According to r2SCAN+D3(BJ), rhombohedral HfZr3Br8 [R3m] (using the HfZr3Cl8 cell parameters) has a theoretical VBM–CBM gap of 0.6 eV.
As measured, WB2 (P6/mmm) has a volume of 8.03 Å³/atom (diffraction). At the HSE06 level, rhombohedral WB2 [R-3m] shows an average volume per atom of 9 Å³ per atom.
According to N12, tetragonal BaPbW2O8 [I-4m2] has a lowest optical-branch frequency at the BZ center (negative for an imaginary mode) of 23.86 cm^-1, a mean clamped-ion dielectric constant of 3.396, a long-wavelength refractive index n_∞ averaged over polarisation directions of 1.843 and a birefringence Δn (n_e − n_o) of 0.149.
According to r2SCAN+D3(BJ), Ra2AsI [R-3m] (remark: doubtful) has a hole effective mass m_h* harmonically averaged over directions of 1.377 m_0.
According to SevenNet-l3i5 (machine-learned potential), rhombohedral GaAl3BSb5 [R3m] has a lowest optical-branch frequency at the BZ center (negative for an imaginary mode) of 31.16 cm^-1.
At the LDA level, monoclinic Co3Ni2 [C2/m] (remark: doubtful: it includes the strain energy of another functional's geometry) shows a formation energy from the elements of 0.0 eV atom⁻¹.
According to AM05, Hf4PdPt3Ge4 [P-43m] has a hole effective mass m_h* harmonically averaged over directions of 0.367 m_0.
As measured, LaAuO3 (Pbcm) has a volume of 15.02 Å³/atom (diffraction). At the SevenNet-l3i5 (machine-learned potential) level, rhombohedral LaAuO3 [R-3c] shows an average volume per atom of 14 Å³ per atom.
According to r²SCAN, cubic Ti3Ag [Pm-3n] (remark: without LO-TO splitting) has a highest-frequency Γ mode without LO–TO splitting of 301 cm^-1.
According to HISS+SOC, orthorhombic TaTi2 [Cmmm] has a density of electronic states g(E) within roughly 0.2 eV on either side of the Fermi level of 1.335 states/eV per atom.
At the PBEsol level, hexagonal CaAuSb [P6_3mc] shows a formation energy from the elements of -0.8 eV atom⁻¹.
At the r²SCAN level, kesterite-type Cu2MgSnS4 shows a theoretical density of 4.014 g/cm³, a nearest-neighbor distance averaged over all atoms of 2.341 Å, a unit-cell parameter a of 5.459 Å, a unit-cell edge length c of 11.06 Å and a mean distance between the magnesium site and the 4 closest atoms of 2.443 Å.
According to MACE-MPA-0 (machine-learned potential), rhombohedral CrSnS2 [R-3m] (remark: not the ground state) has a formation energy from the elements of -0.5 eV atom⁻¹.
At the HSE06 level, NaLiBe2Sb2 [P-3m1] (+3.6% uniaxial strain along [11-20]) shows a theoretical lowest direct band-gap energy E_dir of 1.834 eV, an E_strain of 8.699 meV per atom and a uniaxial stress σ (positive in tension) of 3.733 GPa.
At the LDA level, tetragonal ScInBiO2 [I4mm] shows a density of electronic states g(E) within roughly 0.2 eV on either side of the Fermi level of 0.234 states/eV per atom.
When GaAs0.75Sb0.25 (alloy, F-43m) is measured, the band gap is 1.08 eV (film, 300 K, photoemission). According to MS-B86bl, tetragonal Ga4As3Sb [P-4m2] (remark: doubtful: the gap is so narrow that the bands may be crossed or inverted) has a theoretical VBM–CBM gap of 0.1 eV.
According to PBEsol, Ga2Al2N3P [Cm] has a transverse elastic wave velocity in the polycrystal of 4.211 km/s and a Debye temperature Θ_D from the average sound velocity of 593.3 K.
According to HSE06, hexagonal Hf2S [P6_3/mmc] ([11-20] axis strained uniaxially by +2.4%) (remark: without LO-TO splitting) has a highest-frequency Γ mode without LO–TO splitting of 322 cm^-1.
According to HSE06, YScC [P2/m] (+0.8% uniaxial strain along [010]) (remark: without LO-TO splitting) has a highest-frequency Γ mode without LO–TO splitting of 552 cm^-1.
At the r²SCAN level, K5AuP2 [R-3m] (remark: without LO-TO splitting) shows a highest-frequency Γ mode without LO–TO splitting of 309 cm^-1.
At the HSE06 level, tetragonal SnGeN2 [I-42d] (remark: doubtful) shows a theoretical lowest direct band-gap energy E_dir of 1.090 eV.
Experimentally, Sn (β-Sn, I41/amd) has a highest zone-centre phonon of 126.6 cm⁻¹ (Γ5 mode, zero-pressure value of fit to pressure data, Raman spectroscopy). According to PBEsol, β-Sn [I41/amd] (-1% biaxial strain in the (110) plane) (remark: without LO-TO splitting) has a highest-frequency Γ mode without LO–TO splitting of 134 cm^-1.
According to r²SCAN, orthorhombic LiCuS [Cmcm] has an average volume per atom of 15 Å³ per atom.
According to r²SCAN, rhombohedral Hg7Se3Te4 [R3m] (remark: without LO-TO splitting) has a highest-frequency Γ mode without LO–TO splitting of 167 cm^-1.
According to PBEsol, rhombohedral Mg2Hg3S4Se [R3m] (remark: doubtful: the gap is so narrow that the bands may be crossed or inverted) has a theoretical lowest direct band-gap energy E_dir of 0.032 eV.
Measurements on unstrained LaO (NaCl type, Fm-3m) find a resistivity of 270 μΩ cm (300 K). According to r²SCAN, rock-salt LaO [Fm-3m] ((001)-plane biaxial strain: -3%) (remark: doubtful) has an electron-phonon resistivity at 300 K of 27 uOhm cm.
According to r²SCAN, monoclinic Ti2MoZr6N3 [C2/m] has an average volume per atom of 17 Å³ per atom.
According to r²SCAN, Nb4V3Mo2 [P-3m1] (remark: without LO-TO splitting) has a highest-frequency Γ mode without LO–TO splitting of 253 cm^-1.
According to r²SCAN, orthorhombic Tl2H2I3Br [Fmm2] ((001)-plane biaxial strain: +1%) has a lowest optical-branch frequency at the BZ center (negative for an imaginary mode) of 17.73 cm^-1.
According to SevenNet-l3i5 (machine-learned potential), monoclinic Sr2SiF8 [C2/m] (under uniaxial strain of +3% in the [001] direction, other dimensions fixed) (remark: without LO-TO splitting) has a highest-frequency Γ mode without LO–TO splitting of 776 cm^-1.
According to r2SCAN+D3(BJ)-ATM, CaAl2Ge2O8 [P-3] has a highest zone-center phonon frequency of the computed cell of 1085 cm^-1.
At the PBEsol level, orthorhombic AlBiO4 [Cmmm] shows an average volume per atom of 11 Å³ per atom.